DFT results

r²SCAN gives FeAl₂Ge (P2₁/m, #11) a magnetic moment per atom of 0.00 Bohr magnetons per atom.
Experiment gives Mg2Au (Pnma) a volume of 19.01 Å³/atom (diffraction). the learned potential PET-MAD, at its own relaxed structure and not DFT's gives Mg2Au (Pnma) a MLIP-relaxed volume of 18.98 Å^3/atom, a formation energy ΔEf with structures relaxed and evaluated by a machine-learned interatomic potential of -0.521 eV per atom and a ML-potential decomposition energy (negative if stable, all structures relaxed with the same potential) of -19 meV atom⁻¹.
r²SCAN gives Cs₂MnH₉ (P6₃/mmc, #194) a volume per atom of 13.2 Å^3/atom.
r²SCAN gives Ba2Mn2OSe2F2 (I4/mmm) an incompressibility of 65 GPa.
AMSET (on r2SCAN's bands) predicts that chalcopyrite lithium indium telluride (I4̄2d, #122) (light: 520, lifetime: 1, gap: G0W0, bands: semilocal) has an electron mobility (μe) of the cell's absorber of 118.1 cm²/Vs and a hole drift mobility in the PV cell of 30.9 cm²/Vs.
r2SCAN+rVV10 gives SnGeO (P1̄, #2) a volume per atom of 19.4 Å^3/atom.
GGA-PBEsol predicts that Nb₃Fe₂Pd (Fd3̄m, #227) has an incompressibility of 204 GPa.
PBEsol+DMFT at 600 K with a fixed double counting predicts that TiMoMn₄ (F4̄3m, #216) (double counting: fixed, bands: pbesol, kelvin: 600) has a relative DMFT spectral weight of the magnetic ions at the poorer gap edge (taken as 0 for no gap or a gap set by a wide band) of 0.00 %.
r²SCAN predicts that LaMoGa (P4/nmm) has a magnetic moment per atom of 0.00 Bohr magnetons per atom.
HSE06 predicts that Li₂₅MnO₁₃ (C2/m, #12) has a computed band gap Eg of 2.10 eV.
r²SCAN predicts that the (210) surface of Mn₄CoAu (P4₂/mmc, #131) has an E_surf of 1.67 J m-2.
r²SCAN gives NaMgCd₆ (P6̄m2, #187) a volume per atom of 21.5 Å^3/atom.